{"compound": "BaAsF", "space_group": "Cmcm, #63", "method": "GGA-PBEsol", "lowest zone-center optical phonon frequency (negative if imaginary) [cm⁻¹]": 79.27}
{"compound": "Sn2Si3Ge3", "space_group": "Pm, #6", "system": "under uniaxial strain of +1% in the [001] direction", "method": "r²SCAN", "lowest zone-center optical phonon frequency (negative if imaginary) [cm⁻¹]": 48.53}
{"compound": "Ga2InAl2As5", "space_group": "Cm, #8", "system": "-1.2% biaxial strain parallel to (010)", "method": "GGA-PBEsol", "lowest zone-center optical phonon frequency (negative if imaginary) [cm⁻¹]": 51.25}
{"compound": "Cu2HgSnS4", "space_group": "I-42m", "system": "+1.5% biaxial strain in the (001) plane, other dimensions held", "method": "GGA-PBEsol", "lowest zone-center optical phonon frequency (negative if imaginary) [cm⁻¹]": 47.18}
{"compound": "HgGeS", "space_group": "P3m1, #156", "system": "+1.2% biaxial strain parallel to (0001)", "method": "rVV10", "lowest zone-center optical phonon frequency (negative if imaginary) [cm⁻¹]": 25.73}
{"compound": "Be2MgSeS2", "space_group": "Cc, #9", "system": "under uniaxial strain of -1.2% in the [001] direction", "method": "CHGNet 0.3.0+D3(BJ) (machine-learned potential)", "lowest zone-center optical phonon frequency (negative if imaginary) [cm⁻¹]": 67.83}
{"compound": "Ge3C", "space_group": "P3m1, #156", "method": "GFN1-xTB (tight binding)", "lowest zone-center optical phonon frequency (negative if imaginary) [cm⁻¹]": 60.03}
{"compound": "FeB-type HfSi", "space_group": "Pnma", "system": "at 2.5 GPa", "method": "GGA-PBEsol", "lowest zone-center optical phonon frequency (negative if imaginary) [cm⁻¹]": 114.9}
{"compound": "SrAlZn2Si2", "space_group": "P-3m1", "method": "PET-OMat-S (machine-learned potential)", "lowest zone-center optical phonon frequency (negative if imaginary) [cm⁻¹]": 60.60}
{"compound": "Ni3MnS4", "space_group": "P-43m, #215", "method": "MACE-MPA-0 (machine-learned potential)", "lowest zone-center optical phonon frequency (negative if imaginary) [cm⁻¹]": 78.14}
{"compound": "MgSiO3", "space_group": "R32, #155", "experimental value": "MgSiO3 (Pbca): electronic permittivity = 2.69 (along b, 60 K, polarised infrared reflectance); MgSiO3 (enstatite, Pbca): thermal conductivity = 4.34 W/(m K) (293 K)", "method": "GGA-PBEsol", "lowest zone-center optical phonon frequency (negative if imaginary) [cm⁻¹]": 217.3, "average high-frequency dielectric constant": 3.307, "lattice thermal conductivity (κ_xx + κ_yy + κ_zz)/3 at 300 K [W/(m·K)]": 16.65, "phonon thermal conductivity κ_ph in the plane normal to c at 300 K [W/(m·K)]": 14.90, "lattice contribution to the c-axis thermal conductivity at 300 K [W/(m·K)]": 20.15, "mean phonon thermal conductivity κ_ph at 300 K, excluding phonon-isotope scattering [W/(m·K)]": 16.84}
{"compound": "AgPtCd6", "space_group": "Amm2, #38", "method": "GGA-PBEsol", "remark": "doubtful: it relaxed to a cell whose proportions differ from the given one's by over 8%", "lowest zone-center optical phonon frequency (negative if imaginary) [cm⁻¹]": 25.03}
{"compound": "HfPbSi2CGe3", "space_group": "Cm", "method": "r²SCAN", "lowest zone-center optical phonon frequency (negative if imaginary) [cm⁻¹]": 41.05}
{"compound": "SnK2Se3", "space_group": "P-1, #2", "system": "-1.5% biaxial strain parallel to (001)", "method": "GGA-PBEsol", "lowest zone-center optical phonon frequency (negative if imaginary) [cm⁻¹]": 35.28, "average high-frequency dielectric constant": 4.935, "zero-frequency electronic refractive index (directional average)": 2.221}
{"compound": "PbHg3TeSe3", "space_group": "Cm", "method": "r²SCAN", "lowest zone-center optical phonon frequency (negative if imaginary) [cm⁻¹]": 18.98}
{"compound": "InSc7N8", "space_group": "Cmmm, #65", "method": "GGA-PBEsol", "lowest zone-center optical phonon frequency (negative if imaginary) [cm⁻¹]": 149.2, "lattice thermal conductivity (κ_xx + κ_yy + κ_zz)/3 at 300 K [W/(m·K)]": 15.83, "mean phonon thermal conductivity κ_ph at 300 K, excluding phonon-isotope scattering [W/(m·K)]": 15.85}